First-principles data

HSE06 run on Hf3AuCu2 (space group P4/mmm) finished: cell volume per atom = 17.9 A^3/atom
vdW-DF-C09 run on Na₂BaSiS₄ (space group I-42m, no. 121) finished: cell volume per atom = 24.1 A^3/atom
rev-vdW-DF2 run on alpha-HgS finished: cell volume per atom = 24.3 A^3/atom; vs observed: volume 23.55 Å³/atom (diffraction)
GFN1-xTB (tight binding) run on AlB₃N₄ (space group P-4m2, no. 115), +1.5% axial strain in the [110] direction finished: cell volume per atom = 7.2 A^3/atom
r2SCAN run on BaYCa2Pt (space group P4/mmm) finished: cell volume per atom = 37.0 A^3/atom
HSE06 run on Cd₄Hg₂STe₅ (space group P3m1, no. 156), under biaxial strain of +2% in the (0001) plane finished: cell volume per atom = 34.5 A^3/atom
PBEsol run on Sc₂AlN₃ (space group P2/m, no. 10) finished: cell volume per atom = 10.3 A^3/atom
r2SCAN+SOC run on Sr2MgAg (space group R3m) finished: cell volume per atom = 38.9 A^3/atom
optB86b-vdW run on Mg₂NiAl₃ (space group P6₃/mmc, no. 194) finished: cell volume per atom = 16.3 A^3/atom
WC run on CaTiB4 (space group P6/mmm) finished: cell volume per atom = 10.0 A^3/atom
vdW-DF2 run on LaRuRhAs2 (space group I-4m2) finished: cell volume per atom = 21.4 A^3/atom
r2SCAN+rVV10 run on Mg₂C₃ (space group C2/m, no. 12) finished: cell volume per atom = 10.7 A^3/atom
optB88-vdW run on In2BC2 (space group I4/mmm) finished: cell volume per atom = 14.1 A^3/atom
PBEsol run on rhombohedral BaTiO₃ finished: cell volume per atom = 12.7 A^3/atom; vs observed: volume 12.85 Å³/atom (diffraction)
PET-MAD-S 1.6 (machine-learned potential) run on LaScPt₂Ga₂ (space group P-3m1, no. 164) finished: cell volume per atom = 19.9 A^3/atom
PBEsol run on In2SiGeO7 (space group Imma) finished: cell volume per atom = 10.1 A^3/atom
MACE-MPA-0 (machine-learned potential) run on Zr₆AlC (space group R-3, no. 148) finished: cell volume per atom = 19.9 A^3/atom
MACE-MPA-0 (machine-learned potential) run on HfTiMoPt (space group I4/mmm) finished: cell volume per atom = 17.0 A^3/atom
r2SCAN run on VIr₇ (space group Fm-3m, no. 225) finished: cell volume per atom = 14.0 A^3/atom
HSE06 run on SrBeAsH (space group P3m1, no. 156) finished: cell volume per atom = 16.2 A^3/atom
r2SCAN run on Y₂ZrScSn₄ (space group Cm, no. 8) finished: cell volume per atom = 25.4 A^3/atom
r2SCAN run on SnSSe (space group I4₁md, no. 109), +0.5% axial strain in the [110] direction finished: cell volume per atom = 25.5 A^3/atom
GFN1-xTB (tight binding) run on Al₆P₅As (space group P-4m2, no. 115), +1.6% axial strain in the [001] direction finished: cell volume per atom = 21.6 A^3/atom
PBEsol run on Ag₂CdGeTe₄ (space group I-4, no. 82) finished: cell volume per atom = 31.2 A^3/atom
optB88-vdW run on ZrVRu₂ (space group P4/mmm, no. 123) finished: cell volume per atom = 15.5 A^3/atom
SevenNet-l3i5 (machine-learned potential) run on Hg₂OS (space group Cm, no. 8) finished: cell volume per atom = 22.5 A^3/atom
vdW-DF3-opt1 run on BaWO4 (space group I41/amd) finished: cell volume per atom = 19.1 A^3/atom
r2SCAN+rVV10 run on La2NiZn (space group Amm2) finished: cell volume per atom = 25.0 A^3/atom
PET-OMAD-S (machine-learned potential) run on MgCd₂Se₂Te (space group Cm, no. 8) finished: cell volume per atom = 29.4 A^3/atom
PET-OMat-S (machine-learned potential) run on MgZn3O4 (space group Cmmm) finished: cell volume per atom = 10.1 A^3/atom
r2SCAN-L run on TiRhPtAl (space group I-4m2, no. 119) finished: cell volume per atom = 14.6 A^3/atom
MACE-MPA-0 (machine-learned potential) run on Ag₂Ga₂SeSTe₂ (space group C2, no. 5), under biaxial strain of -0.5% in the (001) plane finished: cell volume per atom = 27.6 A^3/atom